Calculated properties

1. monoclinic AgFePtO4 (P2/m): r2SCAN+U bulk modulus 85 GPa
2. tetragonal Hf5Tc3O (P4/mmm): GGA-PBEsol bulk modulus 192 GPa
3. tetragonal PdCu3Be4 (I4/mmm): r²SCAN bulk modulus 161 GPa
4. Hg2Mo2O7 (P-1): r²SCAN bulk modulus 38 GPa
5. trigonal Re2SiO6 (P-31m): r²SCAN bulk modulus 335 GPa
6. tetragonal K2BaO (P4/nmm): r²SCAN bulk modulus 8 GPa
7. tetragonal Ag3AuGa4Te8 (P-4): r2SCAN+rVV10 bulk modulus 51 GPa
8. orthorhombic TlAgMn3Te4 (Ima2): r2SCAN+rVV10 bulk modulus 22 GPa
9. Li2HgSiSe4 (I-4): r2SCAN+rVV10 bulk modulus 38 GPa
10. cubic ScTi3N4 (Pm-3m): GGA-PBEsol bulk modulus 277 GPa
11. β-iron monoboride: r²SCAN bulk modulus 237 GPa [experimental value: bulk modulus 248 GPa (powder, X-ray diffraction in a diamond anvil cell to 24 GPa)]
12. orthorhombic bismuth triborate: r²SCAN bulk modulus 148 GPa [experimental value: BiB3O6 (C2): bulk modulus 38 GPa (high-pressure powder XRD)]
13. Ca3MgAg3 (Cmcm): GGA-PBEsol bulk modulus 42 GPa
14. orthorhombic Ti3Ni11H2 (Cmmm): r²SCAN bulk modulus 212 GPa
15. monoclinic HgCd2ZnSb4 (Pc): r²SCAN bulk modulus 47 GPa
16. CuAu-ordered copper indium telluride: r²SCAN bulk modulus 49 GPa [experimental value: CuInTe2 (chalcopyrite, I-42d): bulk modulus 45.4 GPa]